Simulation summary

[PET-MAD-S 1.6 (machine-learned potential)] intermetallic TiPdZn2 (F-43m, no. 216), (110) surface plane, 10.8 Å film: γ_surf = 1.65 J/m^2
[r2SCAN+rVV10] HfGeO4 (I41/a), Ir substituting for Hf, 1 in 10: substitution energy = 11.86 eV
[DFT-r2SCAN] intermetallic TaCo6Al (P-6m2, no. 187), neutral Ta-on-Co antisite defect (Ta_Co) (site 2 of 2), 24-atom cell: DOS near EF (about ±0.4 eV) = 0.756 states/eV per atom, spin polarisation near the Fermi level = -43.67 %, net μ_spin per cell = 16.78 Bohr magnetons, largest local spin magnetic moment μ_spin = 1.545 Bohr magnetons
[DFT-PBEsol] AlIn3As4 (P-43m), Te substituting for As, 1 in 16: theoretical energy gap between occupied and unoccupied states = 0.000 eV
[DFT (LDA)] silver gallium aluminum selenide Ag2GaAlSe4 (I-4, no. 82), neutral Ag-on-Al antisite defect (Ag_Al), 32-atom cell, from the pure elements (remark: doubtful: it includes the strain energy of another functional's geometry): formation energy E_f = 3.35 eV
[DFT-r2SCAN] intermetallic Fe2Pd3Au (P4/mmm, no. 123), (110) surface plane, 7.7 Å film: DOS near EF (about ±0.2 eV) = 0.648 states/eV per atom, largest local spin magnetic moment μ_spin = 3.438 Bohr magnetons
[DFT (LDA)] intermetallic Ti5Pd3 (P4/mmm, no. 123), neutral Pd monovacancy (V_Pd) (site 2 of 2), 32-atom cell, Ti-rich (remark: doubtful: it includes the strain energy of another functional's geometry): formation energy E_f = 1.57 eV
[DFT-r2SCAN] BaBiLiSSe2 (Cmcm, no. 63): E_f = -1.40 eV per atom
[DFT-r2SCAN] intermetallic Mg5PdIn2 (I4/mmm, no. 139): Debye temperature from elastic constants = 265.0 K
[PET-OMAD-S (machine-learned potential)] InGaPAs (Pmm2, no. 25): E_f = -0.25 eV per atom
[DFT (LDA)] intermetallic Hf5CuZn4 (P4/mmm, no. 123), (101) surface plane, 9.5 Å film: vacuum work function = 3.51 eV
[DFT-PBEsol] rock-salt LaTe: average volume per atom = 32.6 Å3/atom; vs lab value: volume 33.11 Å³/atom (diffraction)
[DFT-PBEsol] Cu5P2 (Ibam): DOS near EF (about ±0.4 eV) = 0.275 states/eV per atom
[DFT-PBEsol] yttrium palladium antimonide YPd4Sb2 (P4_2/mnm, no. 136), (001) surface plane, 6.5 Å film: γ_surf = 1.31 J/m^2
[DFT-HSE06] GeO2 (C2/m, no. 12): E_f = -1.65 eV per atom; vs lab value: GeO2 (phase not stated): formation enthalpy -131.7 kcal/mol (298 K)
[DFT-r2SCAN] TiVSi4 (C2/m), (001) surface, 7.1 Å film: γ_surf = 1.44 J/m^2